When Ta2Pt2S6TeSe in Cm is calculated with DFT-HSE06, the near-Fermi-level density of states (DOS, window half-width ≈ 0.4 eV) is 0.256 states/eV per atom.

We ran DFT-r2SCAN on Ga2BPAs2 in Imm2 and found that its directional harmonic mean hole mass ⟨1/m_h*⟩⁻¹ is 0.190 mₑ.

When Ca2CoI6 in P-31m (P = 1 GPa) is calculated with MVS, the calculated energy gap is 1.0 eV.

We ran DFT-PBEsol on CdSiO3 (cadmium metasilicate) in P21/c (-1% uniaxial strain parallel to [010]) and found that its E_strain is 0.643 meV per atom and its σ_uniaxial (tensile > 0) is -1.609 GPa.

When Mg3Sc2O6 in R3m is calculated with DFT-PBEsol, the single-crystal elastic constant C13 is 79.86 GPa, the single-crystal elastic constant C33 is 210.7 GPa, the single-crystal elastic constant C44 is 55.76 GPa, the ν_VRH is 0.321, the polycrystalline P-wave velocity is 8.162 km s⁻¹ and the shear sound speed (polycrystalline) is 4.190 km s⁻¹.

When PdRh3Ni4As2P2 in Pmm2 is calculated with DFT-PBEsol, the near-Fermi-level density of states (DOS, window half-width ≈ 0.4 eV) is 0.384 states/eV per atom and the energy difference ΔE with respect to the I4mm ordered configuration is 1.032 meV per atom.

We ran rVV10 on WS2 (tungsten disulfide) in P-6m2 (P = 4.5 GPa) and found that its calculated energy gap is 0.9 eV. In the lab, WS2 (P-6m2) shows an optical gap of 2.0 eV (film, 1 layer, photoluminescence).

When ordered Bi2Se1.5Te1.5 in R3m is calculated with rev-vdW-DF2, the V/N is 32 Å^3/atom.